DFT results

Crystal; Space group; Case; measured; Theory; Remark; Result
monoclinic Pb3S2Se; P2_1/m, no. 11; -; -; GGA-PBEsol; -; min. optical phonon freq. at Γ (imag. as negative) 38.58 cm⁻¹
rhombohedral SrI2; R-3m, no. 166; freestanding sheet, 2 layers; -; DFT-LDA; -; E_vac − E_VBM 6.8 eV
rhombohedral TlKO2; R-3m, no. 166; -; -; GGA-PBEsol; -; volume 16 A^3/atom
orthorhombic CrHf2N3; Immm, no. 71; (010) surface plane, 8.9 Å film; -; WC; -; net magnetic moment μ 0.4 μ_B/atom
hexagonal AgPdZr; P6_3/mmc, no. 194; -; -; DFT-LDA; -; mean density of states in a window of roughly ±0.2 eV centred on EF 0.691 states/eV per atom
monoclinic IrCuS2; P2/m, no. 10; -; -; MACE-MPA-0 (machine-learned potential); -; bulk modulus K 107 GPa
tetragonal Zn3Pt; I4/mmm, no. 139; (100) surface plane, 9.3 Å film; -; DFT-LDA; doubtful: it includes the strain energy of another functional's geometry; surface energy per unit area 1.7 J/m²
tetragonal SnLa4Se3; I4/mmm, no. 139; -; -; PET-MAD-S 1.6 (machine-learned potential); -; "GH 27.59 GPa; E_Hill 72.12 GPa; C11 137.5 GPa; C12 24.73 GPa; C13 22.44 GPa; C33 145.5 GPa"
rhombohedral Cu3Na2KP2; R-3m, no. 166; point defect Ag_Cu, 1 in 12; -; r2SCAN+rVV10; -; substitution energy E_sub 0.2 eV
tetragonal ordered LaRuGe0.5Si0.5; P4mm, no. 99; point defect Ru_i⁰, 24-atom cell, from the pure elements; -; AM05; doubtful: it includes the strain energy of another functional's geometry; defect formation enthalpy ΔHf 1.1 eV
Sc2Se3; P-3m1; sheet, 3 layers; bulk Sc2Se3 (Fddd): band gap 2.13 eV; HSE06+D3; -; computed Eg (direct) 2.882 eV
trigonal Zn4Au3Rh2; P-3m1, no. 164; (10-10) surface plane, 3.7 Å film; -; HSE; -; computed band gap 0.0 eV
tetragonal MnSrSb2; P4/nmm, no. 129; -; MnSrSb2 (orthorhombic Pnma): ordered moment 3.8 μB (for Mn, neutron diffraction); DFT-LDA; not the ground state; "mean density of states in a window of roughly ±0.2 eV centred on EF 0.724 states/eV per atom; spin polarisation in the vicinity of the Fermi level -9.57 %; highest spin magnetic moment among all atomic sites 3.211 μB"
monoclinic Ca3Sb2S4Te2; C2/m, no. 12; point defect H_i⁰, 33-atom cell, from the pure elements; -; vdW-DF-cx; doubtful: it includes the strain energy of another functional's geometry; defect formation enthalpy ΔHf 1.7 eV
rhombohedral BeNa2GeCl6; R3, no. 146; -; -; PBEsol+D3; -; computed band gap 4.1 eV
tetragonal Sr2As; I4/mmm, no. 139; point defect V_Sr⁰ (9-fold site), 30-atom cell, As-rich; -; r2SCAN+D3(BJ); doubtful: it includes the strain energy of another functional's geometry; defect formation enthalpy ΔHf -0.3 eV
D019 SnTi3; P6_3/mmc, no. 194; point defect Bi_Sn, 1 in 6; -; r²SCAN; -; mean density of states in a window of roughly ±0.4 eV centred on EF 1.138 states/eV per atom
Ir2Pd3; R-3m; -; -; GGA-PBEsol; without LO-TO splitting; highest-frequency Γ mode without LO–TO splitting 223 cm⁻¹
tetragonal NiIr4Y5; P4/mmm, no. 123; -; -; GGA-PBEsol; -; bulk modulus K 129 GPa
Nb4NiAs; P4/mcc; Ti substituting for Nb, 1 in 16; -; HSE; -; mean density of states in a window of roughly ±0.4 eV centred on EF 0.580 states/eV per atom
rhombohedral Ti4SrO8; R-3m, no. 166; point defect Mn_Ti (site 1 of 2), 1 in 8; -; HSE; doubtful: the cells may be in different spin or electronic states, so their differences needn't come from the stated change; substitution energy E_sub 0.9 eV
tetragonal Ni5ZrSc4; P4/mmm, no. 123; -; -; r2SCAN+rVV10; -; mean density of states in a window of roughly ±0.2 eV centred on EF 0.747 states/eV per atom
monoclinic AgCsSiAs2; C2/m, no. 12; point defect V_As⁰, 30-atom cell, from the pure elements; -; GGA-PBEsol; -; defect formation enthalpy ΔHf 1.8 eV
cubic AlZnAgSc; F-43m, no. 216; point defect Sn_Al, 1 in 8; -; GGA-PBEsol; -; substitution energy E_sub 0.4 eV
orthorhombic Sn3Ag7Au2; Amm2, no. 38; -; -; r²SCAN; doubtful; mean density of states in a window of roughly ±0.4 eV centred on EF 0.297 states/eV per atom
monoclinic InAu2Mg3Ge3; Cm, no. 8; -; -; r²SCAN; doubtful: it includes the strain energy of another functional's geometry; heat of formation -0.2 eV per atom
trigonal Pb6S5Se; P-3m1, no. 164; point defect Te_S (site 2 of 3), 1 in 15; -; N12; doubtful: it includes the strain energy of another functional's geometry; substitution energy E_sub 0.5 eV
Sm2BiO2; I4/mmm; (101) surface, 11.3 Å film; -; SevenNet-0 (machine-learned potential); -; surface energy per unit area 0.7 J/m²
Ti2Rh; I4/mmm; (110) surface, 4.3 Å film; -; OFR2; doubtful: it includes the strain energy of another functional's geometry; surface energy per unit area 2.2 J/m²
monoclinic In6P5As; Pm, no. 6; point defect Sn_As, 1 in 4; -; GGA-PBEsol; doubtful; substitution energy E_sub 1.6 eV
wolframite-type MgMoO4; P2/c; Sb substituting for Mo, 1 in 4; undoped MgMoO4 (C2/m): band gap 4.97 eV (single crystal, optical absorption edge); WC; -; "computed max. energy gap near EF 2.384 eV; computed highest occupied to lowest unoccupied eigenvalue gap 0.000 eV"
tetragonal Sn6Fe4Mg; I-42m, no. 121; (100) surface plane, 9.8 Å film; -; optB88-vdW; doubtful: it includes the strain energy of another functional's geometry; surface energy per unit area 1.0 J/m²